RhCuTe4 (P2/m)
functional: SevenNet-l3i5 (machine-learned potential)
volume: 25.2 Å³ per atom

Na2Li2SrP2 (R-3m)
functional: DFT (r2SCAN)
volume: 20.8 Å³ per atom

wurtzite ZnTe, ε_[0001] = +1.5%, uniaxial
functional: DFT (r2SCAN)
volume: 28.8 Å³ per atom
observed: unstrained ZnTe (P63mc): volume = 27.59 Å³/atom (diffraction)

SnGe9 (I-4m2)
functional: HISS
volume: 23.5 Å³ per atom

Hf2SnSe6 (R-3)
functional: r2SCAN+D3(BJ)
volume: 25.9 Å³ per atom

Rb3Cr3TeS5 (Cm)
functional: DFT-PBEsol
volume: 22.2 Å³ per atom

YTi2Mn3 (P4/mmm)
functional: DFT (r2SCAN)
remark: doubtful
volume: 17.8 Å³ per atom

CsAuCdSe2 (Cmme), biaxially strained by -0.75% in the (001) plane
functional: DFT (r2SCAN)
volume: 31.2 Å³ per atom

Rb2SnZn2Te4 (C2/m)
functional: DFT-PBEsol
volume: 33.1 Å³ per atom

In2Ga2S3Se (R3m), -1% biaxial strain in the (0001) plane
functional: rVV10
volume: 25.4 Å³ per atom

BeHF (I212121), -3% biaxial strain in the (100) plane
functional: DFT-PBEsol
volume: 9.9 Å³ per atom

YAuSi (P-6m2)
functional: DFT-PBEsol
volume: 19.7 Å³ per atom
observed: YAuSi (P63mc): volume = 20.03 Å³/atom (diffraction)

TiNb2Al9 (Fmmm)
functional: DFT (r2SCAN)
volume: 15.7 Å³ per atom

ScZrSnN (P63mc)
functional: MACE-MPA-0 (machine-learned potential)
volume: 17.2 Å³ per atom

InGa6P7 (R3m), biaxially strained by -2% in the (0001) plane
functional: GFN1-xTB (tight binding)
volume: 22.2 Å³ per atom

Re5Ga (Cmmm), +3% biaxial strain in the (100) plane
functional: hybrid DFT (HSE06)
volume: 14.9 Å³ per atom

SiO2 (C2221)
functional: DFT (r2SCAN)
volume: 14.9 Å³ per atom
observed: volume = 15.08 Å³/atom (diffraction)

LuAlBr4Cl2 (C2)
functional: rVV10
volume: 28.6 Å³ per atom

CdMgSSe (P3m1)
functional: MACE-MPA-0 (machine-learned potential)
volume: 26.7 Å³ per atom

Pd4AuSn (C2/m), +1.5% uniaxial strain along [001]
functional: DFT (r2SCAN)
volume: 16.1 Å³ per atom

KScSe2 (P-3m1)
functional: DFT-PBEsol
volume: 25.5 Å³ per atom

Mg2SeTe (I-42d)
functional: DFT (r2SCAN)
volume: 29.8 Å³ per atom

ZnAlNO (Pmc21)
functional: DFT-PBEsol
volume: 11.0 Å³ per atom

Ag2InGaTe4 (I-42m)
functional: DFT-PBEsol
volume: 31.4 Å³ per atom

SrRh2P2 (I4/mmm)
functional: DFT (LDA)
volume: 17.4 Å³ per atom

TlPbI3 (I4/mcm)
functional: PET-OMat-S (machine-learned potential)
volume: 47.5 Å³ per atom
observed: TlPbI3 (Cmcm): volume = 40.81 Å³/atom (diffraction)

Cs2H2STe (Pm)
functional: PET-MAD-S 1.6 (machine-learned potential)
volume: 35.4 Å³ per atom

Cu2Al2SeS3 (C2)
functional: PET-OMAD-S (machine-learned potential)
volume: 18.8 Å³ per atom

AlBN2 (P3m1), at 10 GPa
functional: PET-OMat-S (machine-learned potential)
volume: 8.0 Å³ per atom

HgSnSe2 (P4/mmm)
functional: SCAN
volume: 25.1 Å³ per atom

InAlPb2 (P4/mmm)
functional: rev-vdW-DF2
volume: 27.2 Å³ per atom

SnGe2Se6 (C2/c)
functional: DFT-PBEsol
volume: 27.6 Å³ per atom